According to PBE+D3, Bi3Te2S [P-3m1] (-2.4% biaxial strain in the (0001) plane) (remark: doubtful: the gap is so narrow that the bands may be crossed or inverted) has a computed lowest direct bandgap of 0.193 eV.

When PtS (tetragonal, B17, P42/mmc) is measured, the band gap is 0.64 eV (polycrystal, thermal gap, p-type). At the GW (G0W0@PBE) level, tetragonal platinum(II) sulfide (+1.8% shear strain between [110] and [001]) shows a computed lowest direct bandgap of 1.330 eV.

At the SCAN level, In3GaN4 [P3m1] (+2% biaxial strain in the (0001) plane) (remark: doubtful: the gap is so narrow that the bands may be crossed or inverted) shows a computed lowest direct bandgap of 0.052 eV.

According to B3PW91, Ge4SSe2Te [Pm] has a computed lowest direct bandgap of 1.608 eV.

According to HSE06@PBE, GeZrO4 [No. 115] has a computed lowest direct bandgap of 2.533 eV.

According to B3LYP, zinc silicon nitride [No. 156] (+1.2% biaxial strain in the (0001) plane) has a computed lowest direct bandgap of 2.216 eV.

According to LDA, Cs2RbTaO8 [No. 121] has a computed lowest direct bandgap of 3.590 eV.

According to HSE06, FeInO3 [No. 155] (at 4 GPa) has a computed lowest direct bandgap of 3.809 eV and a maximum local spin moment of 3.969 μ_B.

At the HSE06@PBE level, Ge2HfN4 [No. 6] shows a computed lowest direct bandgap of 2.808 eV.

According to PBEsol, Cs2CuAsCl6 [No. 225] has a computed lowest direct bandgap of 1.624 eV.

Experimentally, Ca2ZnN2 (I4/mmm) has a smallest direct gap of 1.9 eV (crystalline Ca2ZnN2, powder). At the PBEsol level, Ca2ZnN2 [I4/mmm] shows a computed lowest direct bandgap of 1.009 eV.

At the PW91 level, Sr2TiSnO6 [No. 87] (+1.6% uniaxial strain along [001]) shows a computed lowest direct bandgap of 3.063 eV.

At the LAK level, Pb3SnTi2O9 [Cmmm] shows a computed lowest direct bandgap of 2.912 eV.

At the PBEsol level, NaScHf2O6 [No. 25] (on the lattice of NaLuHf2O6) shows a computed lowest direct bandgap of 3.477 eV.

According to GLLB-SC, ordered Mg0.5Hg0.5S [No. 160] (-1.6% uniaxial strain along [11-20]) has a computed lowest direct bandgap of 1.870 eV.

At the HSE06@PBE level, AgLiCl2 [No. 166] shows a computed lowest direct bandgap of 4.582 eV.

At the GFN1-xTB (tight binding) level, ordered Si0.5Ge0.5 [No. 166] (-0.5% biaxial strain in the (11-20) plane) (remark: doubtful: the gap is so narrow that the bands may be crossed or inverted) shows a computed lowest direct bandgap of 0.879 eV.

At the HSE06@PBE level, ordered Cd0.5Zn0.5S [No. 156] (-1% uniaxial strain along [0001]) shows a computed lowest direct bandgap of 2.477 eV.

According to PBE, PbZrO3 [P4mm] (+1.2% biaxial strain in the (100) plane) has a computed lowest direct bandgap of 2.644 eV.

According to PBE, Pb3O4 [P42/mbc] (+2% uniaxial strain along [100], other dimensions held) has a computed lowest direct bandgap of 1.191 eV.

According to PBE, LaBiAl2O6 [No. 155] has a computed lowest direct bandgap of 2.781 eV.

At the HSE06@PBE level, Ga7P4As3 [No. 146] (-0.5% biaxial strain in the (0001) plane) shows a computed lowest direct bandgap of 2.177 eV.

At the r²SCAN level, Cd5HgS2Se4 [No. 156] (+1.6% biaxial strain in the (0001) plane) shows a computed lowest direct bandgap of 0.632 eV.

According to PBEsol, ordered ZnS0.8Se0.2 [No. 119] has a computed lowest direct bandgap of 1.811 eV.

According to r²SCAN, In3Ga2AlP6 [No. 8] has a computed lowest direct bandgap of 1.524 eV.

According to WC, NaLiSc2Hf4O12 [No. 6] has a computed lowest direct bandgap of 4.103 eV.

At the r²SCAN+D4 level, Ga4TeSe2S [No. 156] shows a computed lowest direct bandgap of 0.729 eV.

According to LDA, AlB3As4 [Imm2] has a computed lowest direct bandgap of 0.740 eV.

At the LDA level, Ba2TiSnO6 [Fm-3m] (at 2 GPa) shows a computed lowest direct bandgap of 3.108 eV.

At the revTPSS level, In3GaP3As [No. 25] (+2.4% biaxial strain in the (001) plane) shows a computed lowest direct bandgap of 0.525 eV.

According to HSEsol, a 2D sheet of bismuth sulfobromide has a computed lowest direct bandgap of 2.321 eV.

At the PBEsol level, GaAl2PAs2 [No. 156] (-2.4% biaxial strain in the (0001) plane) shows a computed lowest direct bandgap of 1.498 eV.